DFT results

TaTiW2 (P4/mmm, tetragonal); vdW-DF-cx; V/N 16.2 A^3/atom
AlB2N2P (P3m1, trigonal), -3% biaxial strain in the (0001) plane; MACE-MPA-0 (machine-learned potential); V/N 9.2 A^3/atom
zinc blende ZnSe, at 2 GPa; PET-OMat-S (machine-learned potential); V/N 22.9 A^3/atom; vs experimental value: ZnSe (F-43m) at ambient pressure: volume 22.76 Å³/atom (diffraction)
KBiS2 (R-3m); DFT-LDA; V/N 26.0 A^3/atom; vs experimental value: volume 27.18 Å³/atom (293 K, diffraction)
MAX-phase Ti2CGe, +2% biaxial strain in the (0001) plane; MACE-MPA-0 (machine-learned potential); V/N 13.7 A^3/atom
wurtzite AlN (P63mc, hexagonal); MEAM (force field); V/N 10.4 A^3/atom; vs experimental value: volume 10.43 Å³/atom (diffraction)
LuTiN2 (P4/mmm); DFT (PBE); V/N 11.5 A^3/atom
Sr2ZnN2 (I4/mmm, tetragonal); TPSS; V/N 19.2 A^3/atom; vs experimental value: volume 19.24 Å³/atom (diffraction)